Calculations on monoclinic Co₂O₃ in C2/m with r2SCAN+U yield an atomic volume of 9.7 A^3/atom.

Measurements on BaFe2O4 (Cmc21) find a volume of 15.47 Å³/atom (diffraction). Calculations on orthorhombic BaFe₂O₄ in Ama2 with DFT (PBE) yield an atomic volume of 16.2 A^3/atom.

With r2SCAN meta-GGA, we obtain for tetragonal Fe₂Co₂H in I4/mmm a mass per unit volume of 7.93 g/cm^3, an E_coh of 4.25 eV per atom and a total density of states (TDOS) at E_F of 0.495 per eV per atom.

With r2SCAN meta-GGA, we obtain for orthorhombic BaP₂N₄ in Ima2 an elastic shear modulus of 68 GPa and an E of 173 GPa.

Measurements on K2S2O7 (C2/c) find a volume of 14.95 Å³/atom (diffraction). Calculations on triclinic K₂S₂O₇ in P1 with HSE06 hybrid DFT yield an atomic volume of 17.2 A^3/atom.

Calculations on triclinic PbPt₂O₄ in P1̄ with r2SCAN meta-GGA yield an atomic volume of 13.3 A^3/atom.

With r2SCAN+D4, we obtain for rhombohedral (As₄O₆)(P₄O₉) in R3 a calculated VBM–CBM gap of 4.68 eV.

With DFT (PBEsol), we obtain for trigonal Ba₂TaIrSe₆ in P3̄m1 a mass per unit volume of 7.37 g/cm^3.